First-principles data

Compound; Symmetry; System; Functional; Remark; Highest phonon wavenumber at q = 0 (without LO–TO splitting) [1/cm]; measured
Ge₃N₄; I4̄3d; -; MACE-MPA-0 (machine-learned potential); without LO-TO splitting; 783; Ge3N4 (Fd-3m): highest zone-centre phonon = 854 cm⁻¹ (polycrystal, Raman)
RbCsBr₈; Pc; -; PET-OMat-S (machine-learned potential); without LO-TO splitting; 224; -
RuIr3O8; R-3; -; SevenNet-0 (machine-learned potential); without LO-TO splitting; 594; -
GeSi₂N₄; Imma; -; GFN1-xTB (tight binding); without LO-TO splitting; 740; -
B2 IrAl; Pm-3m; -; RPBE; without LO-TO splitting; 275; -
wurtzite GaP; P6₃mc; +1.5% uniaxial strain along [1-100]; DFT (PBEsol); without LO-TO splitting; 365; unstrained GaP (zinc blende, F-43m): highest zone-centre phonon = 367 cm⁻¹ (Raman spectroscopy)
Bi₄Te₂Se; R3̄m; +1.6% uniaxial strain along [1-100], other dimensions held; PET-OMAD-S+D3(BJ) (machine-learned potential); without LO-TO splitting; 134; -
alpha-Zr; P63/mmc; -; DFT (PBE); without LO-TO splitting; 151; -
GaSe; -; sheet; PET-OMat-S (machine-learned potential); without LO-TO splitting; 292; -
Ni₃Pd; P4/mmm; -; EAM (force field); without LO-TO splitting; 289; -
rock-salt InN; -; -; DFT (PBEsol); without LO-TO splitting; 278; InN (F-43m): highest zone-centre phonon = 457 cm⁻¹ (film, Raman scattering)
Zr2N2S; P63/mmc; -; DFT-LDA; without LO-TO splitting; 642; -
AlB₅P₆; P6̄2m; -; rVV10; without LO-TO splitting; 974; -
2H-SiGe; -; -; DFT-LDA; without LO-TO splitting; 413; Si0.5Ge0.5 (diamond-type random alloy, Fd-3m): highest zone-centre phonon = 490 cm⁻¹ (film, 300 K, Raman scattering)
In5GaAs6; P31m; -; PET-OMAD-S (machine-learned potential); without LO-TO splitting; 237; -
zinc-blende SiC; -; -3% biaxial strain in the (001) plane; EDIP (force field); without LO-TO splitting; 1131; unstrained SiC (3C (zinc blende), F-43m): highest zone-centre phonon = 797.5 cm⁻¹ (292 K, FTIR reflectance)
cubic ThO₂; -; -; PET-MAD-S 1.6 (machine-learned potential); without LO-TO splitting; 444; highest zone-centre phonon = 466 cm⁻¹ (by Raman spectroscopy, on a single crystal)
SnGe; C2/m; +4.5% biaxial strain in the (010) plane; DFT-LDA; without LO-TO splitting; 168; -
SnZnO2; P4mm; -; PBE+D3(BJ); without LO-TO splitting; 515; -
Pt₂TiHg; Fm3̄m; -; MACE-MPA-0 (machine-learned potential); without LO-TO splitting; 135; -
HgCdSTe; P3m1; +1.6% biaxial strain in the (0001) plane, other dimensions held; r2SCAN meta-GGA; without LO-TO splitting; 246; -
W₂SeTe₃; -; isolated sheet, +1.5% uniaxial strain in its plane, at right angles to a shortest lattice vector; Stillinger-Weber (force field); without LO-TO splitting; 322; -
PbLi₃; Fm3̄m; -; r2SCAN meta-GGA; without LO-TO splitting; 338; -
half-Heusler PtTiGe; -; +0.8% uniaxial strain along [001]; DFT (PBEsol); without LO-TO splitting; 249; -
rock-salt ZrC; -; -; r2SCAN meta-GGA; without LO-TO splitting; 405; zone-centre TO phonon = 13 THz (zone-centre optical mode, TO and LO not distinguished)
ZrSi5N8; I-4; -; GFN1-xTB (tight binding); without LO-TO splitting; 839; -
CSi2N4; P21/m; -; DFT (PBEsol); without LO-TO splitting; 1197; -
MgMo; Pm3̄m; -; MACE-MPA-0 (machine-learned potential); without LO-TO splitting; 286; -
hexagonal WSi₂; P6₂22; -3.6% biaxial strain in the (0001) plane; DFT (PBE); without LO-TO splitting; 460; WSi2 (I4/mmm): highest zone-centre phonon = 450 cm⁻¹ (film, Raman scattering)
AlInSb₂; P4̄m2; +0.5% uniaxial strain along [100]; PET-MAD-S 1.6 (machine-learned potential); without LO-TO splitting; 307; -
MoN; P6₃/mmc; on the lattice of NbN; PET-MAD-S 1.6 (machine-learned potential); without LO-TO splitting; 575; -
NbMoS₄; P6̄m2; +2.4% biaxial strain in the (0001) plane, other dimensions held; GFN1-xTB (tight binding); without LO-TO splitting; 386; -